DFT results

When TiNi3Zn2 in P4/mmm, tetragonal is calculated with r2SCAN, the a-axis lattice constant is 2.759 Å, the cell parameter along the c axis is 9.572 Å, the crystal density is 8.083 g/cm³, the mean nearest-neighbour distance is 2.504 Å and the minimum nearest-neighbour distance is 2.483 Å.
We ran HSE12s on a (110)-oriented Ni4Cu surface in I4/m, tetragonal (slab thickness = 11.7 Å) (remark: doubtful: the cells may be in different spin or electronic states, so their differences needn't come from the stated change) and found that its density of states within about 0.2 eV of the Fermi energy is 0.200 states/eV per atom, its spin polarisation in the vicinity of the Fermi level is 13.27 % and its maximum atom-resolved spin moment is 1.046 μ_B.
We ran HISS on a (001)-oriented B19 MoRh surface in Pmma, orthorhombic (slab thickness = 9.6 Å) (remark: doubtful: it includes the strain energy of another functional's geometry) and found that its surface energy σ is 2.49 J m-2.
When Co3NiCu10 in C2 is calculated with MACE-MPA-0 (machine-learned potential), the Voigt–Reuss–Hill shear modulus is 59.95 GPa, the Young's modulus (Voigt–Reuss–Hill average) is 158.2 GPa, the maximum phonon frequency at Γ (simulation cell) is 247.1 1/cm, the E_mix (ref. Co2Cu5 and Ni2Cu5, both Immm) is 5.453 meV atom⁻¹, the Poisson's ratio from the Hill-averaged bulk and shear moduli is 0.320 and the speed of sound (longitudinal, polycrystalline) is 5.053 km/s.
When Hf2Zr2CN in Cmmm, orthorhombic is calculated with r2SCAN, the mean atomic volume is 16.2 Å³/atom.
We ran HSE06 on a neutral cadmium interstitial in Cd7HgS6Te2 in P3m1, trigonal (48-atom supercell, referenced to the pure elements) (remark: doubtful: it includes the strain energy of another functional's geometry) and found that its E_f is 1.99 eV.
We ran LDA (VWN) on TiVMo6 in P4/mmm, tetragonal and found that its density of states within about 0.4 eV of the Fermi energy is 0.659 states/eV per atom.
When a (0001)-oriented Zr3N2 surface in R-3c, rhombohedral (slab thickness = 7.8 Å) is calculated with PBEsol, the density of states within about 0.2 eV of the Fermi energy is 0.569 states/eV per atom.
We ran r2SCAN+SOC on an aluminum atom occupying a gallium lattice site (5-fold site) in CaPt4Ga6 in P-6m2, hexagonal (1/18 substitution) and found that its density of states within about 0.4 eV of the Fermi energy is 0.358 states/eV per atom.
When a chlorine atom occupying a sulfur lattice site in Ga2S2Te in I41md, tetragonal (1/12 substitution) is calculated with r2SCAN, the calculated maximum gap around the Fermi energy is 1.326 eV and the calculated energy separation between the highest filled and lowest empty states is 0.000 eV.
When a neutral platinum-site vacancy (site 2 of 3) in FeCo4Pt5 in Pmmm, orthorhombic (40-atom supercell, referenced to the pure elements) is calculated with r2SCAN, the E_f is 2.13 eV.
We ran PBEsol+U on KMnF4 in P21/c, monoclinic and found that its maximum atom-resolved spin moment is 3.841 μ_B. Measurements on KMnF4 (P21/c) find an ordered moment of 2.83 μB (for Mn, 1.5 K, neutron powder diffraction).
When a titanium atom occupying a tantalum lattice site in TaRhSi in Pnma, orthorhombic (1/8 substitution) is calculated with r2SCAN, the substitution energy E_sub is -0.43 eV.
We ran HSE06 on a neutral germanium antisite on the tantalum site in Ta6AlGe in Pm-3, cubic (32-atom supercell, referenced to the pure elements) (remark: doubtful: it includes the strain energy of another functional's geometry) and found that its E_f is -0.48 eV.
When a (010)-oriented HfSb2 surface in Pnnm, orthorhombic (slab thickness = 3.7 Å) is calculated with PBEsol (remark: doubtful), the density of states within about 0.2 eV of the Fermi energy is 0.988 states/eV per atom.
We ran LDA on YSc3Ni4 in R-3m, rhombohedral and found that its density of states within about 0.4 eV of the Fermi energy is 0.694 states/eV per atom.
When a neutral P vacancy (next to 1 Ga and 3 In) in In5GaP6 in C222 (24-atom cell) is calculated with r2SCAN (remark: doubtful), the total magnetization of the cell is 0.333 μ_B and the maximum atom-resolved spin moment is 0.046 μ_B.
We ran r2SCAN+SOC on a bismuth atom occupying a silicon lattice site in PtSi2 in Pnnm, orthorhombic (1/16 substitution) (remark: doubtful: it includes the strain energy of another functional's geometry) and found that its substitution energy E_sub is 1.10 eV.
We ran HSE06 on Mg5ZnS5Se in R3 and found that its calculated VBM–CBM gap is 4.04 eV.
When a neutral germanium-site vacancy in Mg2RhAl4Ge2 in C2/m, monoclinic (36-atom supercell, referenced to the pure elements) is calculated with mBEEF (remark: doubtful: it includes the strain energy of another functional's geometry), the E_f is 1.62 eV.
When TiRhCu2 in I4/mmm is calculated with r2SCAN, the enthalpy of formation is -0.41 eV atom⁻¹.
When MgHf2Zr2N5 in Cm, monoclinic is calculated with r2SCAN, the average distance between Hf and its 6 nearest neighbours is 2.248 Å and the average distance between Zr and its 6 nearest neighbours is 2.276 Å.
When a (110)-oriented chalcopyrite CuGaSe2 surface (slab thickness = 7.9 Å) is calculated with r2SCAN, the surface energy σ is 0.43 J m-2.
We ran r2SCAN on a lithium atom occupying a nickel lattice site in RuPtNi2Si8 in P-1, triclinic (1/6 substitution) and found that its substitution energy E_sub is 2.55 eV.